DFT results

| compound | symmetry | system | functional | calculated energy gap [eV] | observed |
|---|---|---|---|---|---|
| palladium ditelluride (PdTe2) | Pa-3, no. 205 | (001)-oriented surface, film 16.7 angstroms in thickness | r2SCAN | 0.0 | bulk PdTe2 (P-3m1): band gap 0 eV (a metal, no gap) |